Q: What does r2SCANh give for MgSnP2 (space group I-42d)?
A: The formation energy is -0.42 eV/atom.

Q: What does HSE06+D3 give for trigonal strontium iodate (Sr(IO<sub>3</sub>)<sub>2</sub>) (space group P-3)?
A: The formation energy is -1.04 eV/atom.
In experiments on Sr(IO3)2 (P-1), the formation enthalpy is -1.1737 eV/atom (298 K).

Task: estimate the r2SCANh result for tetragonal As<sub>2</sub>InO<sub>8</sub>Y (space group I-4m2).
Answer: formation energy -2.10 eV/atom

Q: What does PBE give for Gd2MoO4N (space group C2/m)?
A: The formation energy is -2.57 eV/atom.

Q: What does r²SCAN give for copper metaborate (CuB2O4) (space group I-42d, tetragonal)?
A: The formation energy is -2.09 eV/atom.

Q: What does r²SCAN give for LiVN2 (space group R-3m)?
A: The formation energy is -0.93 eV/atom.

Task: estimate the PBE+D3 result for CNCl (space group Pmmn).
Answer: formation energy 0.31 eV/atom

Q: What does r2SCAN+U give for tetragonal iron uranate (FeUO<sub>4</sub>) (space group I4<sub>1</sub>/amd)?
A: The formation energy is -2.76 eV/atom.
In experiments on FeUO4 (Pbcn), the formation enthalpy is -1600 kJ/mol, or -2.763 eV/atom (powder, oxide melt solution calorimetry).

Q: What does r2SCAN+U give for LiV4OF7 (space group P4mm)?
A: The formation energy is -2.69 eV/atom.

Q: What does r2SCAN+U give for monoclinic Fe<sub>3</sub>Li<sub>4</sub>O<sub>7</sub> (space group C2)?
A: The formation energy is -1.84 eV/atom.

Q: What does r²SCAN give for cubic BiCa<sub>6</sub>O<sub>8</sub> (space group Fm-3m)?
A: The formation energy is -2.77 eV/atom.

Task: estimate the r2SCAN+rVV10 result for Al2O2ClF (space group P21).
Answer: formation energy -3.00 eV/atom